1. Rb2KAu3Sb2 [R-3m], at 2 GPa: HSE06 cell length a 6.306 Å, cell parameter along the c axis 21.57 Å, D_calc 7.005 g/cm^3, mean nearest-neighbour distance 3.034 Å, ⟨dNN⟩ (Sb site, 3-fold coordination) 2.663 Å
2. Ni2Au4Ti2B [I4/mmm]: GGA-PBEsol (remark: without LO-TO splitting) highest optical phonon frequency at Γ 639 cm⁻¹
3. AuAgNa2Se2 [P-6m2]: MACE-MPA-0 (machine-learned potential) Hill shear modulus 7.66 GPa, Young's modulus (Voigt–Reuss–Hill average) 21.33 GPa, elastic stiffness coefficient c11 78.12 GPa, elastic stiffness coefficient c12 67.75 GPa, elastic stiffness coefficient c13 15.74 GPa, elastic stiffness coefficient c33 25.58 GPa
4. nickel diselenide (NiSe2) [P-3m1]: r2SCAN+D3(BJ) N(E) within ~0.2 eV of EF 0.434 states/eV per atom, ⟨vF⟩ 4.969 10⁵ m/s
5. ZrTa3Al2C2 [P3m1]: r²SCAN volume 15 Å3/atom
6. HfV2N [P4/nmm], on the lattice of HfTa2N: GGA-PBEsol N(E) within ~0.2 eV of EF 0.933 states/eV per atom, spin polarisation in the vicinity of the Fermi level 4.61 %
7. ZnTaSi2 [P4/mmm], on the lattice of TaZnAl2: rev-vdW-DF2 N(E) within ~0.2 eV of EF 0.655 states/eV per atom
8. Ga2CuAuTe4 [I-42m]: WC wavenumber of the lowest-lying optical phonon at the Brillouin zone centre (negative if imaginary) 35.80 cm⁻¹
9. Al3InAs4 [P3m1]: PET-OMat-S (machine-learned potential) average κL at room temperature 20.21 W/(m K), phonon thermal conductivity perpendicular to the c-axis at room temperature 24.74 W/(m K), c-axis κ_lat at room temperature 11.15 W/(m K), mean κ_lat of the monoisotopic crystal at room temperature 20.23 W/(m K)
10. 2H-MoTe2 [P63/mmc], +2% biaxial strain in the (0001) plane, other dimensions held: HSE06 calculated minimum direct energy gap 1.240 eV; vs lab value: MoTe2 (P63/mmc): smallest direct gap 1.06 eV (roughly, as the A exciton's energy, at an unstated temperature, by spectroscopic ellipsometry, on exfoliated multilayer flakes)
11. Cu2Rh4Zr5Hf [I4mm], +3% biaxial strain in the (110) plane: r2SCAN-L calculated bandgap energy 0.0 eV
12. tetragonal barium metaplumbate: r²SCAN ΔEf -1.9 eV per atom
13. V2GaAlO8 [C2/m]: r2SCAN+D3(BJ)-ATM ΔEf -2.6 eV per atom
14. Zn6Se2Te3S [C2]: GGA-PBEsol wavenumber of the lowest-lying optical phonon at the Brillouin zone centre (negative if imaginary) -65.67 cm⁻¹
15. magnesium cyanamide (MgCN2) [R-3m], -3% uniaxial strain along [11-20]: LDA volume 10 Å3/atom
16. cesium hexafluoroosmate(V) (CsOsF6) [R-3], -3% uniaxial strain along [1-100]: GAM volume 19 Å3/atom
17. BiCdP [C2]: PET-MAD-S 1.6 (machine-learned potential) ΔEf 0.0 eV per atom
18. Al2NiAgTi2 [P-6m2]: SevenNet-l3i5 (machine-learned potential) incompressibility 120 GPa
19. HfCs2Cl4Br2 [C2/m]: r2SCAN+D3(BJ) static dielectric constant κ 7
20. HfTeH2 [R-3m]: optB88-vdW (remark: without LO-TO splitting) highest optical phonon frequency at Γ 1264 cm⁻¹
21. NiCu3Mg2 [P-3m1], on the lattice of NiCu3Al2: OFR2 N(E) within ~0.2 eV of EF 0.485 states/eV per atom
22. B2 PdCu [Pm-3m], at 12 GPa: r²SCAN (remark: without LO-TO splitting) highest optical phonon frequency at Γ 243 cm⁻¹
23. RbN3 [P4/mmm]: r2SCAN+rVV10 calculated minimum direct energy gap 4.201 eV
24. RhLaGe3 [I4mm], on the lattice of LaCoGe3: HSE06 calculated bandgap energy 0.0 eV; vs lab value: unstrained RhLaGe3 (I4mm): band gap 0 eV (a metal, no gap)